Calculated properties

We ran PET-OMat-S (machine-learned potential) on WMoRu2 [P4/mmm] and found that its cell volume per atom is 14.9 A^3/atom.
Experiment gives ZrNi2Si2 (I4/mmm) a volume of 13.61 Å³/atom (diffraction). When ZrNi2Si2 [I4/mmm] is calculated with GGA-PBEsol, the cell volume per atom is 13.4 A^3/atom.
We ran GGA-PBEsol on CdHgTe2 [P4/nmm] (2 + 2 superlattice) and found that its cell volume per atom is 27.2 A^3/atom.
We ran r²SCAN on Hf3Nb3Sn2 [R32] (superlattice period 1 + 1) and found that its mass density is 10.87 g/cm3, its mean nearest-neighbour distance is 2.791 Å, its a-axis length is 7.667 Å, its cell length c is 9.465 Å, its mean interatomic distance between hafnium and its 14 nearest neighbouring atoms is 3.166 Å and its mean interatomic distance between niobium and its 14 nearest neighbouring atoms is 3.152 Å.
When Cs3Ag2I [P4/mmm] is calculated with r²SCAN, the enthalpy of formation is -0.56 eV/atom.
We ran HSE on RhPt2Al2 [Cmmm] (remark: doubtful: it includes the strain energy of another functional's geometry) and found that its enthalpy of formation is -1.11 eV/atom.
When MgLa2CoCd [P4/mmm] is calculated with r²SCAN, the density of electronic states g(E) within roughly 0.4 eV on either side of the Fermi level is 0.797 states/eV per atom.
When NbIr3 [P6_3/mmc] is calculated with HSE12, the theoretical bandgap energy is 0.00 eV.